{"formula": "Cs2PbCdBr5Cl", "sg": "Pmmm", "xc": "r2SCAN", "density [g/cm³]": 4.533, "mean distance to the nearest neighbour [Å]": 3.001, "lattice constant a [Å]": 5.716, "lattice constant b [Å]": 5.776, "lattice constant c [Å]": 11.32, "mean distance from Br to its 2 nearest neighbours [Å]": 2.859}
{"formula": "K2HgO2", "sg": "I4/mmm", "case": "(100) surface, 3.9 Å film", "xc": "HSE06@PBE", "calculated smallest direct gap [eV]": 3.242}
{"formula": "hafnon (hafnium silicate)", "xc": "PBEsol", "mean electronic relative permittivity": 3.969, "experimental value": "HfSiO4 (phase not stated): electronic permittivity = 3.8"}
{"formula": "scheelite zirconium germanate", "case": "(001) face, 10.5 Å film", "xc": "r2SCAN", "calculated band gap [eV]": 4.44}
{"formula": "intermetallic Fe5Co4Ni", "sg": "Cmmm", "xc": "LDA", "density of states within about 0.4 eV of the Fermi level [states/eV per atom]": 1.008, "spin polarisation near the Fermi level [%]": -63.23, "largest spin moment on one atom [μB]": 2.647}
{"formula": "germanium carbide (GeC)", "sg": "P6_3/mmc", "case": "two-dimensional crystal, 1 layer", "xc": "rSCAN", "electron affinity [eV]": 2.75}
{"formula": "sodium zinc sulfide (Na2Zn2S3)", "sg": "P2_1/c", "xc": "PBE0@PBE", "calculated widest gap near the Fermi level [eV]": 3.951, "calculated gap between filled and empty levels [eV]": 3.951, "experimental value": "Na2Zn2S3 (C2/c): band gap = 3.6 eV (powder, diffuse reflectance)"}
{"formula": "SnSSe", "sg": "P63mc", "case": "sheet, 2 layers", "xc": "LDA", "remark": "doubtful", "electron affinity [eV]": 6.09}
{"formula": "Hf2CN", "sg": "R-3m", "case": "(11-20) face, 6.4 Å film", "xc": "PET-OMat-S (machine-learned potential)", "surface energy [J/m²]": 2.85}
{"formula": "Ga2NP", "sg": "P3m1", "case": "(11-20) face, 3.5 Å film", "xc": "r2SCAN", "mean distance to the nearest neighbour [Å]": 1.939, "distance between the film's outermost nuclei [Å]": 2.713, "shortest distance between two atoms [Å]": 1.824}
{"formula": "intermetallic Li3Mg2", "sg": "C2/m", "xc": "MACE-MPA-0 (machine-learned potential)", "remark": "without LO-TO splitting", "top optical phonon [cm⁻¹]": 319}
{"formula": "sodium molybdenum oxide (NaMoO2)", "sg": "R-3m", "xc": "PET-OMAD-S (machine-learned potential)", "volume [Å³ per atom]": 10.2}
{"formula": "KPtS6I", "sg": "P312", "xc": "RPBE", "volume [Å³ per atom]": 30.4}
{"formula": "iron cobalt phosphide (FeCoP)", "sg": "Pnma", "xc": "PBEsol", "volume [Å³ per atom]": 10.5}
{"formula": "α-GeSe", "sg": "Pnma", "case": "sheet, 1 layer", "xc": "LDA", "calculated band gap [eV]": 1.10, "experimental value": "GeSe (Pnma): band gap = 1.26 eV (nanostructure, 4 layers, diffuse reflectance)"}
{"formula": "Bi3SbSeTe5", "sg": "Cm", "xc": "PET-OMAD-S (machine-learned potential)", "shear modulus (Hill average) [GPa]": 15.68, "Young's modulus (Hill average) [GPa]": 39.97}
{"formula": "SnGe2", "sg": "P-3m1", "xc": "LDA", "density of states within about 0.2 eV of the Fermi level [states/eV per atom]": 0.064}
{"formula": "Pd2Si", "sg": "P-62m", "case": "(10-10) surface, 5.6 Å film", "xc": "PBEsol", "surface energy [J/m²]": 1.75}
{"formula": "HfPdSi", "sg": "Pnma", "case": "neutral Pd-on-Hf antisite, 24-atom cell", "xc": "PBE", "mean outward shift of the defect site's first shell of neighbours [Å]": -0.018, "largest shift of a host atom [Å]": 0.080}
{"formula": "Cd3SeS2", "sg": "Cmc2_1", "case": "(110) face, 12.6 Å film", "xc": "LDA", "ionization potential [eV]": 6.05}
{"formula": "InBi", "sg": "P63/mmc", "case": "(10-10) surface, 10.8 Å film", "xc": "PBEsol", "density of states within about 0.2 eV of the Fermi level [states/eV per atom]": 0.616}
{"formula": "bismuth indium sulfide (BiInS3)", "sg": "P2_1/m", "case": "(010) face, 7.7 Å film", "xc": "PBEsol", "surface energy [J/m²]": 0.40}
{"formula": "InTeI", "sg": "P2_1/c", "xc": "PBE+D3(BJ)", "hole mass (harmonic mean over directions) [m_e]": 0.581}
{"formula": "MnIrB4", "sg": "Pmm2", "case": "(110) surface, 9.7 Å film", "xc": "PBE", "remark": "doubtful", "surface energy [J/m²]": 1.95}